- zinc-blende AlP (F-43m, cubic), biaxial ε∥ = +1.6%, (110) plane: GGA-PBE calculated VBM–CBM gap 1.48 eV [expt.: unstrained AlP (F-43m): band gap 2.42 eV (298 K)]
- NaBr (Fm-3m, cubic), with the lattice vectors of AgBr: GGA-PBEsol calculated Eg (direct) 4.487 eV [expt.: unstrained NaBr (NaCl structure, Fm-3m): band gap 7.5 eV (approximate value)]
- KI (Fm-3m, cubic): PET-OMAD-S (machine-learned potential) cell volume per atom 43.0 Å3/atom [expt.: volume 44.09 Å³/atom (diffraction)]
- Ge2SiC (P-4m2, tetragonal), biaxial ε∥ = +3%, (001) plane: r²SCAN strain along the (001) plane normal -1.856 %
- B2 AlRu: LDA formation energy per atom -0.65 eV atom⁻¹ [expt.: formation enthalpy -0.5649 eV/atom (calorimetry)]
- InI (Cmcm, orthorhombic), under 3 GPa pressure: GLLB-SC electron effective mass 0.18 m_e
- zinc-blende CdS, biaxial ε∥ = -1.2%, (001) plane: GGA-PBEsol hole eff. mass (directional harmonic avg.) 0.262 m_e, G_VRH 17.15 GPa, VRH-averaged elastic modulus E 47.17 GPa, elastic strain energy 1.104 meV/atom, mean in-plane normal stress in the tension-positive convention -0.545 GPa [expt.: unstrained CdS (P63mc): hole mass 0.8 m_e (300 K), shear modulus 15 GPa; unstrained CdS (hexagonal, P63mc): Young's modulus 42 GPa (293 K, polycrystal average from single-crystal data)]
- α-Sn (Fd-3m, cubic): LDA cell volume per atom 33.0 Å3/atom [expt.: volume 34.19 Å³/atom (diffraction)]
- SnZnO2 (I-42d): SevenNet-0 (machine-learned potential) cell volume per atom 16.0 Å3/atom
- LaGeSi (P63/mmc): GGA-PBE cell volume per atom 23.5 Å3/atom
- YNaSe2 (R-3m, rhombohedral), with the lattice vectors of NaInSe2: GGA-PBEsol mean NN distance 2.847 Å, ⟨dNN⟩ (Y site, 6-fold coordination) 2.814 Å
- ZnIr2Zr (Fm-3m, cubic): PET-OMAD-S (machine-learned potential) cell volume per atom 15.4 Å3/atom
- kotulskite (PdTe) (P63/mmc, hexagonal): RPBE density of states within about 0.2 eV of the Fermi energy 0.565 states/eV per atom
- ScGaN2 (P3m1), -2% biaxial strain in the (0001) plane: r²SCAN cell volume per atom 12.7 Å3/atom
- IrCuAl3 (P3m1): GGA-PBEsol c-axis resistivity–mean free path product 27.45 10⁻¹⁶ Ω m²
- Al4CuTi (I4/mmm, tetragonal): PET-OMAD-S (machine-learned potential) G_VRH 37.31 GPa, VRH-averaged elastic modulus E 97.03 GPa, VRH Poisson's ratio 0.300
- MoP (P-6m2, hexagonal), under 4 GPa pressure: r²SCAN cell volume per atom 14.2 Å3/atom [expt.: MoP (P-6m2) at ambient pressure: volume 14.35 Å³/atom (diffraction)]
- HgH2 (P42/mnm): GGA-PBEsol G_VRH 6.73 GPa, VRH-averaged elastic modulus E 17.45 GPa, stiffness matrix element C11 17.87 GPa, stiffness matrix element C12 13.75 GPa, stiffness matrix element C13 10.28 GPa
- K3AuO (Pm-3m), -1% biaxial strain in the (001) plane: mBJ (remark: doubtful) electron effective mass 0.51 m_e
- ordered Mg0.75Cd0.25Ag (Im-3m, cubic): r²SCAN (remark: doubtful: it includes the strain energy of another functional's geometry) formation energy per atom -0.18 eV atom⁻¹
- full-Heusler SnPd2Lu: GGA-PBEsol stiffness matrix element C44 48.47 GPa, VRH Poisson's ratio 0.389, longitudinal wave velocity of the polycrystalline aggregate 3.890 km s⁻¹, transverse wave speed cT in a polycrystalline solid 1.658 km s⁻¹, ΘD (elastic) 212.3 K [expt.: Debye temperature 246 K (cubic L21 Heusler, ceramic, calorimetric, relaxation calorimetry)]
- TiSiCN (P4/mmm, tetragonal): WC density of states within about 0.2 eV of the Fermi energy 0.330 states/eV per atom, mean Fermi velocity ⟨vF⟩ 6.802 10⁵ m/s
- L12 AgPt3: r²SCAN (remark: doubtful) density of states within about 0.2 eV of the Fermi energy 0.875 states/eV per atom
- zinc-blende ZnSe, biaxial ε∥ = -1.6%, (001) plane: PBE+D3 cell volume per atom 22.4 Å3/atom [expt.: unstrained ZnSe (F-43m): volume 22.76 Å³/atom (diffraction)]